At the r2SCAN0 level, MgNa2GeO4 [Pmm2] (constrained to the Na2CdGeO4 lattice) shows a theoretical bandgap energy of 2.46 eV.

At the GGA-PBEsol level, Al2Au [I4/mcm] (+2.25% biaxial strain in the (110) plane) shows a strain perpendicular to the (110) plane of -3.061 %.

At the GGA-PBEsol level, a free-standing 2D crystal of GeSb2STe3 (remark: doubtful) shows an E_vac − E_CBM of 4.26 eV.

At the GGA-PBEsol level, B27 TiSi ((010)-plane biaxial strain: -1.5%) shows a unit cell dimension a of 6.355 Å, a lattice constant b of 3.660 Å, a unit-cell parameter c of 4.890 Å, a density of 4.436 g/cm^3, a mean nearest-neighbor separation of 2.454 Å and a shortest center-to-vertex distance in the Ti coordination polyhedron of 2.518 Å. Experiment gives TiSi (Pnma) a = 6.55, b = 3.64, c = 4.99 Å (published cell of synthetic TiSi, on the paper's own axes). Experiment gives unstrained TiSi (Pnma) a density of 4.21 g/cm³ (X-ray).

At the SevenNet-0 (machine-learned potential) level, Al2YLaO6 [P-3m1] shows a K_0 of 157 GPa.

According to GGA-PBE, Ga3PAs2 [Cm] (+2% uniaxial strain along [010]) has a largest As–ligand distance in the first coordination shell of 2.521 Å and a mean lateral strain ε_lat of -0.430 %.

At the SevenNet-l3i5 (machine-learned potential) level, Al3V3N8 [Pm] shows a volume of 12.4 A^3/atom.

According to LDA, Re3NbS6Se2 [P3m1] (remark: doubtful) has a magnetic moment per atom of 0.00 μB per atom.